{"formula": "Rb2TeCl6", "sg": "I4/m", "xc": "PBEsol", "ΔHf [eV atom⁻¹]": -1.35, "experiment": "Rb2TeCl6 (Fm-3m): formation enthalpy -1.418 eV/atom (powder, 298 K, solution calorimetry in hydrochloric acid)"}
{"formula": "Al3Fe3Pt2RuTi3", "sg": "Imm2", "xc": "PBEsol", "ΔHf [eV atom⁻¹]": -0.75}
{"formula": "intermetallic HfCuGa", "sg": "Immm", "xc": "r2SCAN+SOC", "remark": "doubtful: it includes the strain energy of another functional's geometry", "ΔHf [eV atom⁻¹]": -0.39}
{"formula": "BaCuSnSb (barium copper tin antimonide)", "sg": "Cmcm", "xc": "r2SCAN", "ΔHf [eV atom⁻¹]": -0.58}
{"formula": "MnPtAg", "sg": "I4mm", "xc": "HSE06", "ΔHf [eV atom⁻¹]": -0.33}
{"formula": "intermetallic Pd3In2", "sg": "P-3m1", "xc": "PBEsol", "ΔHf [eV atom⁻¹]": -0.37}
{"formula": "Pt2HfS3Se3", "sg": "Cm", "xc": "optB88-vdW", "remark": "doubtful: it includes the strain energy of another functional's geometry", "ΔHf [eV atom⁻¹]": -0.76}
{"formula": "ordered PtSi0.5Ge1.5", "sg": "Pm", "xc": "vdW-DF3-opt2", "ΔHf [eV atom⁻¹]": -0.36}
{"formula": "Ca3Sn2O7", "sg": "Cmmm", "xc": "PBEsol", "ΔHf [eV atom⁻¹]": -2.15}
{"formula": "SrSc2O4 (strontium scandium oxide)", "sg": "C2/m", "xc": "r2SCAN+D3(BJ)", "ΔHf [eV atom⁻¹]": -3.49}
{"formula": "InLuO2F2", "sg": "Pc", "xc": "WC", "remark": "doubtful: it includes the strain energy of another functional's geometry", "ΔHf [eV atom⁻¹]": -2.98}
{"formula": "HfSi2S6", "sg": "P-31m", "xc": "r2SCAN+D3(BJ)", "ΔHf [eV atom⁻¹]": -1.02}
{"formula": "ordered NaCd0.5Zn0.5P", "sg": "P-6m2", "xc": "PET-OMat-S (machine-learned potential)", "ΔHf [eV atom⁻¹]": -0.32}
{"formula": "ordered LiAlS1.5Se0.5", "sg": "C2", "xc": "r2SCAN", "ΔHf [eV atom⁻¹]": -1.43}
{"formula": "intermetallic Mn2Fe4AlSn5", "sg": "Immm", "xc": "PBEsol", "ΔHf [eV atom⁻¹]": -0.07}
{"formula": "CGe2Pb5", "sg": "I-42m", "xc": "PBEsol+D3(BJ)", "remark": "doubtful: it includes the strain energy of another functional's geometry", "ΔHf [eV atom⁻¹]": 0.70}
{"formula": "intermetallic HfRhPtAu", "sg": "Pmmm", "xc": "PBEsol", "ΔHf [eV atom⁻¹]": -0.84}
{"formula": "MoV2S6", "sg": "R-3", "xc": "r2SCAN+rVV10", "ΔHf [eV atom⁻¹]": -0.99}
{"formula": "Cs2AgIrCl6 (cesium silver iridium chloride)", "sg": "P-3m1", "xc": "SCAN", "remark": "doubtful: it includes the strain energy of another functional's geometry", "ΔHf [eV atom⁻¹]": -1.34}
{"formula": "LuZrGe (lutetium zirconium germanide)", "sg": "P4/nmm", "xc": "HSE06", "ΔHf [eV atom⁻¹]": -0.79}
{"formula": "GaBrI2", "sg": "C2/m", "xc": "r2SCAN+D3(BJ)", "ΔHf [eV atom⁻¹]": -0.92}
{"formula": "Y2IrAgC (yttrium iridium silver carbide)", "sg": "P4/mmm", "xc": "PBEsol", "ΔHf [eV atom⁻¹]": -0.56}
{"formula": "CaMgRh2Ge2 (calcium magnesium rhodium germanide)", "sg": "P-3m1", "xc": "r2SCAN", "ΔHf [eV atom⁻¹]": -0.72}
{"formula": "CuInGa4S8 (copper indium gallium sulfide)", "sg": "P-42m", "xc": "PET-OMAD-S (machine-learned potential)", "ΔHf [eV atom⁻¹]": -0.64}
{"formula": "Co2VSi2", "sg": "I4/mmm", "xc": "LDA", "ΔHf [eV atom⁻¹]": -0.41}
{"formula": "BaMg2AuZn", "sg": "I4mm", "xc": "vdW-DF-cx", "remark": "doubtful: it includes the strain energy of another functional's geometry", "ΔHf [eV atom⁻¹]": -0.38}
{"formula": "intermetallic Zr2Sn", "sg": "P6_3/mmc", "xc": "WC", "ΔHf [eV atom⁻¹]": -0.54}
{"formula": "Al2In2AsBi3", "sg": "Pmm2", "xc": "r2SCAN+D3(BJ)", "remark": "doubtful: it includes the strain energy of another functional's geometry", "ΔHf [eV atom⁻¹]": -0.10}
{"formula": "Zr3TiN (zirconium titanium nitride)", "sg": "Pm-3m", "xc": "SevenNet-l3i5 (machine-learned potential)", "ΔHf [eV atom⁻¹]": -0.68}
{"formula": "ordered Ge1.5Sn1.5C", "sg": "R3m", "xc": "MACE-MPA-0 (machine-learned potential)", "ΔHf [eV atom⁻¹]": 0.46}
{"formula": "intermetallic AlZrTa", "sg": "Cmme", "xc": "HSE06", "remark": "doubtful: it includes the strain energy of another functional's geometry", "ΔHf [eV atom⁻¹]": -0.02}
{"formula": "CaPd2Sb (calcium palladium antimonide)", "sg": "R-3m", "xc": "LDA+SOC", "remark": "doubtful: it includes the strain energy of another functional's geometry", "ΔHf [eV atom⁻¹]": -0.71}